DFT results

La2ScSi2 (#71) by r2SCAN meta-GGA → electrons per atom (filled shells, La 5d) 2.2, band centre from the Fermi level (filled shells, La 5d) -1.76 eV, electrons per atom (filled shells, La 4f) 0.1, band centre from the Fermi level (filled shells, La 4f) -1.41 eV, electrons per atom (filled shells, Sc 3d) 1.7, band centre from the Fermi level (filled shells, Sc 3d) -1.47 eV
KInSe2 (C2/c) by r2SCAN meta-GGA → r2SCAN gap without the coupling 2.10 eV [observed: KInSe2 (C2/c): band gap 2.71 eV (film, UV/visible spectroscopy)]